Calculated properties

Mn₂SWO₇ (space group No. 4) | PBE+U | enthalpy of formation -2.01 eV/atom
Sn₃GeO₈ (space group No. 121), at the lattice parameters of Zr₃GeO₈ | DFT (PBE) | mean nearest-neighbour distance 1.960 Å
TaWC₂ (tantalum tungsten carbide) (space group No. 166), [0001] axis strained uniaxially by +3.6% | DFT-LDA | computed band gap 0.00 eV
Ni-Ag-Cu-Al compound Ni₂AgCuAl₂ (space group No. 38), at the lattice parameters of Ni₂AgCuIn₂ | DFT (PBEsol) | electronic DOS in a window of about ±0.2 eV centered on the Fermi energy 0.420 states/eV per atom
GeSi₂O₆ (space group No. 21), uniaxial ε_[001] = +3%, ε_⊥ = 0 | HSE06@PBE | computed min. direct gap 6.351 eV
In2AlAs2Sb (space group I-4m2) | PW91 | G_VRH 25.68 GPa | VRH-averaged elastic modulus E 65.65 GPa | C11 88.91 GPa | C12 23.15 GPa | C13 37.51 GPa | C33 70.47 GPa
RuCoPtSi₆ (ruthenium cobalt platinum silicide) (space group No. 44), +1.5% biaxial (100) strain at constant perpendicular cell length | DFT-LDA | computed band gap 0.00 eV
MoIrGe₂ (molybdenum iridium germanide) (space group No. 4) | r2SCAN meta-GGA | enthalpy of formation -0.14 eV/atom
Ga₂TeSe (space group No. 187), P6̄m2 configuration, 5% heteroatomic pairs | PBE+D4 (remark: doubtful: it includes the strain energy of another functional's geometry) | energy measured from that of the P6̄m2 ordering with an unlike-pair fraction of 30% -0.836 meV atom⁻¹
IrNi2Si6 (space group Immm) | DFT (PBEsol) | enthalpy of formation -0.51 eV/atom
Sn₄C₃Ge (space group No. 38) | PET-MAD-S 1.6 (machine-learned potential) (remark: without LO-TO splitting) | maximum zone-center phonon frequency (no LO-TO splitting) 574 1/cm
willemite-II trisilicon tetranitride | r2SCAN meta-GGA (remark: doubtful: it includes the strain energy of another functional's geometry) | enthalpy of formation -1.12 eV/atom; vs observed: Si3N4 (P63): formation enthalpy -828 kJ/mol (powder, 298.15 K, fluorine combustion calorimetry)
TaNbTe₈ (tantalum niobium telluride) (space group No. 89) | PET-MAD-S 1.6 (machine-learned potential) | G_VRH 19.36 GPa | VRH-averaged elastic modulus E 47.44 GPa | C11 70.81 GPa | C12 8.57 GPa | C13 5.36 GPa | C33 79.29 GPa
Mg₂TiSnO₆ (magnesium titanium tin oxide) (space group No. 146), (101̄0)-plane biaxial strain: -2.4% | DFT (PBEsol) | directional harmonic mean hole mass ⟨1/m_h*⟩⁻¹ 1.792 mₑ | strain energy E_s 11.36 meV atom⁻¹ | avg. in-plane stress (+ = tension) -6.930 GPa
HfSnSSe3 (space group P3m1), +2% biaxial strain in the (0001) plane, other dimensions held | r2SCAN+D3(BJ) | directional harmonic mean hole mass ⟨1/m_h*⟩⁻¹ 0.315 mₑ | strain energy E_s 8.961 meV atom⁻¹ | avg. in-plane stress (+ = tension) 2.836 GPa
palladium, [111] axis strained uniaxially by +1% | PET-OMAD-S (machine-learned potential) | strain energy E_s 0.804 meV atom⁻¹ | applied uniaxial stress (σ > 0 for tension) 1.724 GPa